Calculated properties

crystal; space group; case; lab value; functional; remark; volume [Å^3/atom]
RhNiAl2; Fm-3m; -; -; MACE-MPA-0 (machine-learned potential); -; 13
TaAs2; C2/m; -2% equibiaxial strain in (001); -; MS-B86bl; -; 17
Ti3Mo2C2N3; R3m; pressure: 16 GPa; -; DFT (r2SCAN); -; 9
Fe2PtPd3Ni2; Pmmm; -; -; DFT (PBEsol); -; 13
hexagonal Ni2In; P63/mmc; -; volume = 13.56 Å³/atom (diffraction); OFR2; -; 13
ordered Si0.5Ge0.1Sn0.4; R3m; -; -; DFT (r2SCAN); -; 26
fcc Au; -; under uniaxial strain of -2.4% in the [110] direction; unstrained Au (Fm-3m): volume = 16.96 Å³/atom (diffraction); r²SCAN+D3(BJ); -; 17
AcMnTeO6; P312; -; -; BEEF-vdW; doubtful; 14